Computed values

WSnS4 in P-3m1, neutral S_W, 48-atom supercell, elemental reference states
functional: PBEsol
remark: doubtful: it includes the strain energy of another functional's geometry
E_f: 5.39 eV

Li3BrI2 in Imm2
functional: HSE06
cell volume per atom: 30.1 Å³/atom

orthorhombic Ba2In2O5, Al_In (4-fold site), 1 out of 8
functional: HSE06
calculated widest DOS gap near the Fermi level E_F: 2.414 eV
calculated energy of the lowest unoccupied state relative to the highest occupied state: 2.414 eV
measured: Ba2In2O5 (Ima2): optical gap 2.94 eV (at an unstated temperature, by diffuse reflectance spectroscopy, on a polycrystal)

Fe4Co3Pd(100) surface in I4/mmm, 5.8-Å-thick slab
functional: HISS
electron work function: 4.55 eV